First-principles data

Compound, Symmetry, Case, Functional, Volume [Å^3/atom], measured
B5AlN6, R3, -, GFN1-xTB (tight binding), 6.8, -
cubic perovskite lead(II) titanate, -, Pmmm prior to relaxation, DFT-LDA, 11.7, "PbTiO3 (P4mm): volume 12.66 Å³/atom (90 K, diffraction)"
RuPd2Ni3Si3, Amm2, +3% biaxial strain in the (001) plane, revPBE, 13.2, -
AlBAs2, C2/m, -, rev-vdW-DF2, 18.4, -
WAl, Cmme, -, GGA-PBEsol, 15.6, -
Pb2OF2, Cmmm, -, SevenNet-l3i5 (machine-learned potential), 18.4, Pb2OF2 (P42/nmc): volume 19.02 Å³/atom (diffraction)
orthorhombic-II hafnium(IV) oxide, -, -1% (010) biaxial strain, MACE-MPA-0+D3(BJ) (machine-learned potential), 9.8, unstrained HfO2 (P21/c): volume 11.53 Å³/atom (diffraction)
Mg3SnSe2Te2, Pmmm, -, PET-MAD-S 1.6 (machine-learned potential), 25.2, -
TaNbC, P3m1, +3% (11-20) biaxial strain, GGA-PBEsol, 14.3, -
Ag5NS4Cl2, Amm2, -, GGA-PBEsol, 19.0, -
CoAg, Cmmm, -, EAM (force field), 14.3, -
SrZrO3 (strontium zirconium trioxide), Cmcm, -2.25% (001) biaxial strain, GGA-PBEsol, 13.4, unstrained SrZrO3 (Pnma): volume 13.79 Å³/atom (diffraction)